DFT results

Task: estimate the SevenNet-l3i5 (machine-learned potential) result for SnGeSeTe [#99].
Answer: volume 29.0 Å³/atom

Task: estimate the rigid-ion Morse (force field) result for BaSrZr2O6 (barium strontium zirconium oxide) [#160] (biaxial ε∥ = +1.5%, (0001) plane) (remark: doubtful).
Answer: volume 14.8 Å³/atom

In experiments on unstrained NiMn (Pm-3m), the volume is 13.23 Å³/atom (diffraction).
Task: estimate the DFT-PBEsol result for B2 NiMn [Pm-3m] (-4.5% uniaxial strain along [111]).
Answer: volume 11.6 Å³/atom

Task: estimate the DFT (LDA) result for CdZn6O7 (cadmium zinc oxide) [#44].
Answer: volume 11.8 Å³/atom

Task: estimate the rev-vdW-DF2 result for In3Ga3S2Se4 [Cm] (-2% uniaxial strain along [100]).
Answer: volume 26.1 Å³/atom

In the lab, unstrained GeSe (Pnma) shows a volume of 22.57 Å³/atom (diffraction).
Q: What does DFT (LDA) give for α-GeSe [#62] (biaxial ε∥ = -3%, (100) plane)?
A: The volume is 20.7 Å³/atom.

Q: What does PET-OMat-S (machine-learned potential) give for GeSi2O6 [#5] (biaxial ε∥ = -2.25%, (100) plane)?
A: The volume is 13.2 Å³/atom.

Task: estimate the DFT-PBE result for intermetallic CoCu2Al3 [#42].
Answer: volume 14.0 Å³/atom

Task: estimate the PBE+D3(BJ) result for NbW2MoS8 [P3m1] (at 2 GPa).
Answer: volume 17.1 Å³/atom

Task: estimate the DFT-r2SCAN result for CdZnS2 (cadmium zinc sulfide) [#115].
Answer: volume 22.3 Å³/atom

Task: estimate the PET-OMAD-S (machine-learned potential) result for In4GaAlN6 [Cm].
Answer: volume 13.9 Å³/atom

Task: estimate the PET-MAD-S 1.6 (machine-learned potential) result for Al3As2Bi [#156].
Answer: volume 25.8 Å³/atom

Q: What does DFT-r2SCAN give for Cu3V2Sb4 (copper vanadium antimonide) [#194]?
A: The volume is 18.4 Å³/atom.

Q: What does DFT (LDA) give for Pb2InVO6 (lead indium vanadium oxide) [#25] (biaxial ε∥ = +1%, (001) plane)?
A: The volume is 14.0 Å³/atom.

Q: What does DFT-PBEsol give for HfTi2GeO8 [#25]?
A: The volume is 11.8 Å³/atom.

Q: What does DFT-PBEsol give for intermetallic IrNiCuAl [#99]?
A: The volume is 12.3 Å³/atom.

Experimentally, BaFCl (P4/nmm) has a volume of 23.25 Å³/atom (diffraction).
Q: What does DFT-PBEsol give for matlockite-type BaFCl [P4/nmm]?
A: The volume is 22.7 Å³/atom.

Task: estimate the PW91 result for GeSi3O8 [#81] (biaxial ε∥ = +1%, (001) plane).
Answer: volume 14.8 Å³/atom

When CdSO4 (Pmn21) at ambient pressure is measured, the volume is 12.12 Å³/atom (diffraction).
Task: estimate the DFT-r2SCAN result for CdSO4 [#216] (1.5 GPa).
Answer: volume 23.3 Å³/atom

Q: What does DFT-PBEsol give for HfTiO4 (hafnium titanium oxide) [#12]?
A: The volume is 13.1 Å³/atom.

Task: estimate the GFN1-xTB (tight binding) result for WMoS2Se2 [#187] (biaxial ε∥ = -2.4%, (0001) plane) (remark: doubtful: it relaxed to a cell whose proportions differ from the given one's by over 8%).
Answer: volume 17.5 Å³/atom

Q: What does MACE-MPA-0 (machine-learned potential) give for YLuTa2O8 (yttrium lutetium tantalum oxide) [#5] (+3% uniaxial strain parallel to [010])?
A: The volume is 12.5 Å³/atom.

Q: What does DFT-r2SCAN give for intermetallic AgMgAuSn [#216] (3 GPa)?
A: The volume is 18.6 Å³/atom.

Q: What does DFT (LDA) give for ZrTiN2 (zirconium titanium nitride) [#166]?
A: The volume is 10.4 Å³/atom.

Task: estimate the DFT-PBE result for InGa2Sb3 [P3m1] (at 1.5 GPa).
Answer: volume 31.0 Å³/atom

Measurements on ZnF2 (P42/mnm) find a volume of 11.56 Å³/atom (293 K, diffraction).
Task: estimate the PET-OMAD-S (machine-learned potential) result for ZnF2 (zinc fluoride) [#225].
Answer: volume 10.4 Å³/atom

Task: estimate the DFT-r2SCAN result for Ga2BAs3 [P3m1].
Answer: volume 19.8 Å³/atom

Task: estimate the DFT-r2SCAN result for HfTiNbN3 (hafnium titanium niobium nitride) [#164] (P-3m1 ordering, 33% unlike pairs).
Answer: volume 10.6 Å³/atom

Task: estimate the DFT-PBEsol result for PbSnTe2 (lead tin telluride) [#123] (-0.75% uniaxial strain parallel to [100]).
Answer: volume 32.2 Å³/atom

Task: estimate the DFT-PBE result for Li6InAuS4 (lithium indium gold sulfide) [#148].
Answer: volume 19.3 Å³/atom

Task: estimate the DFT-PBEsol result for Ni5Cu3Al4 [P3m1] (at 10 GPa).
Answer: volume 11.0 Å³/atom

Task: estimate the MACE-MPA-0 (machine-learned potential) result for intermetallic MnFePtNi9 [#156] (biaxial ε∥ = -2.4%, (0001) plane).
Answer: volume 11.3 Å³/atom